First-principles data

Crystal & Symmetry & Case & Functional & Remark & Result & expt. \\
\hline
FeB-type zirconium monosilicide & - & - & RPBE & - & calculated band gap 0.00 eV & band gap = 0 eV (B27, metallic, no gap) \\
TiGeO4 & P-4m2 & at 2 GPa & DFT-LDA & - & calculated smallest direct gap 1.802 eV & - \\
Li$_{4}$SnS$_{3}$O & Cmc2$_{1}$ & - & GGA-PBE & - & density 2.707 g/cm³; mean distance to the nearest neighbour 2.155 Å; lattice constant a 9.712 Å; lattice constant b 8.835 Å; lattice constant c 7.396 Å; mean distance from the Sn site to its first shell of neighbours 2.039 Å & - \\
MgZn$_{2}$O$_{3}$ & P6$_{3}$mc & - & r²SCAN & - & calculated band gap 1.86 eV & MgZn2O3 (alloy, P63mc): band gap = 3.99 eV (film, optical transmission) \\
TiNiSi & F-43m & - & GW (G0W0@PBE) & - & calculated smallest direct gap 2.047 eV & - \\
willemite-II silicon nitride & I-43d & - & PET-MAD-S 1.6 (machine-learned potential) & - & bulk modulus 259 GPa & Si3N4 (β, P63/m): bulk modulus = 234 GPa (ceramic, hot-pressed, textured) \\
Mg$_{4}$As$_{2}$O$_{9}$ & P-3c1 & P-3c1-type order, 67% pairs of dissimilar atoms & GGA-PBE & - & density 4.229 g/cm³; mean distance to the nearest neighbour 1.904 Å; lattice constant a 5.115 Å; lattice constant c 13.55 Å & - \\
NaSrSn$_{2}$O$_{6}$ & Cmmm & - & MACE-MPA-0 (machine-learned potential) & - & shear modulus (Hill average) 58.59 GPa; Young's modulus (Hill average) 148.2 GPa; Poisson's ratio (Hill average) 0.265; longitudinal speed of sound in a polycrystal 5.790 km/s; transverse speed of sound in a polycrystal 3.276 km/s; elastic Debye temperature 455.5 K & - \\
CSi11 & C2 & - & HSE06@PBE & - & calculated band gap 0.97 eV & - \\
Ag$_{3}$YBr$_{6}$ & Fm-3m & - & GGA-PBE & doubtful: the gap is so narrow that the bands may be inverted & hole mass (harmonic mean over directions) 0.611 m_e & - \\
Cs2PdI6 & I4/mmm, tetragonal & - & r²SCAN & - & lattice constant a 9.123 Å; lattice constant c 9.207 Å; density 4.913 g/cm³; mean distance to the nearest neighbour 3.000 Å & a = 8.987, c = 9.24 Å (single crystal, single-crystal X-ray diffraction) \\
Bi$_{2}$RuAlO$_{6}$ & P4/mmm & - & SevenNet-l3i5 (machine-learned potential) & without LO-TO splitting & top optical phonon 772 cm-1 & - \\
Ag (elemental silver) & Fm-3m & - & GGA-PBEsol & - & lattice constant a 4.051 Å; density 10.78 g/cm³; mean distance to the nearest neighbour 2.865 Å & a = 4.1 Å, density = 10.5 g/cm³ (cubic close-packed) \\
AuGaSeTe & P-6m2 & - & DFT-LDA & - & density of states within about 0.2 eV of the Fermi level 0.381 states/eV per atom & - \\
vacancy-ordered double perovskite Cs2WCl6 & Fm-3m & - & SevenNet-l3i5 (machine-learned potential) & - & longitudinal speed of sound in a polycrystal 1.950 km/s; transverse speed of sound in a polycrystal 0.949 km/s; elastic Debye temperature 99.05 K & - \\
Sc$_{6}$MgCdC$_{2}$ & Fm-3m & - & GGA-PBE & - & density of states within about 0.2 eV of the Fermi level 1.305 states/eV per atom & - \\
Mg$_{2}$SnGeO$_{6}$ & R3 & -1% uniaxial strain parallel to [11-20] & GGA-PBE & - & volume 10.8 Å³/atom & - \\
NbW3S3Se5 & Pm & +1.2% biaxial strain in the (001) plane & r²SCAN+rVV10 & - & density of states within about 0.4 eV of the Fermi level 0.225 states/eV per atom & - \\
Sc$_{5}$InN$_{6}$ & C2/m & - & PET-OMAD-S (machine-learned potential) & without LO-TO splitting & top optical phonon 639 cm-1 & - \\
InBAs$_{2}$ & P-4m2 & - & PET-OMAD-S (machine-learned potential) & - & bulk modulus 80 GPa & - \\
α-quartz GeO2 & P3221 & - & GGA-PBE & - & volume 14.4 Å³/atom & volume = 13.54 Å³/atom (298 K, diffraction) \\
Sc$_{4}$In$_{3}$N$_{7}$ & C2/m & +2% uniaxial strain parallel to [010] & r²SCAN & - & lowest optical phonon at the zone centre (negative if imaginary) 142.5 cm⁻¹; mean electronic relative permittivity 8.422; long-wavelength refractive index (mean over directions) 2.902 & - \\
In$_{3}$P$_{2}$As & P3m1 & - & r²SCAN & - & lowest optical phonon at the zone centre (negative if imaginary) 44.73 cm⁻¹ & - \\
GeSi5C5Sn & Cm & - & PET-MAD-S 1.6 (machine-learned potential) & - & energy of formation 0.20 eV/atom & - \\
C$_{2}$Si & P3m1 & - & TASK & - & calculated band gap 1.84 eV & - \\
HfTiO4 & Pmmm & - & GGA-PBEsol & - & hole mass (harmonic mean over directions) 2.193 m_e & - \\
SrCdS2O8 & Amm2 & - & SevenNet-l3i5 (machine-learned potential) & - & volume 14.0 Å³/atom & - \\
TaS$_{2}$ (tantalum(IV) sulfide) & - & 2D form & DFT-LDA & - & density of states within about 0.2 eV of the Fermi level 0.489 states/eV per atom & - \\
ordered PbS$_{0.8}$Se$_{0.2}$ & R-3m & +1.6% uniaxial strain parallel to [1-100] & GGA-PBE & - & energy relative to the unstrained cell 1.294 meV/atom; uniaxial stress, positive in tension 0.967 GPa & - \\
Pb$_{2}$ZrTiO$_{6}$ (PZT 50/50) & Pmm2 & under biaxial strain of +4.5% in the (001) plane, other dimensions fixed & HSE & doubtful: the cells may differ in a second way, such as a distortion that only some of them made, so their differences needn't come from the stated change & calculated smallest direct gap 3.999 eV & - \\
YAl$_{3}$O$_{6}$ & R3 & - & GLLB-SC & - & hole mass (harmonic mean over directions) 1.289 m_e & - \\
V$_{2}$O$_{5}$ (vanadium(V) oxide) & C2/m & - & PBE+U & doubtful: it relaxed to a cell whose proportions differ from the given one's by over 8% & mean electron mass 3.07 m_e & - \\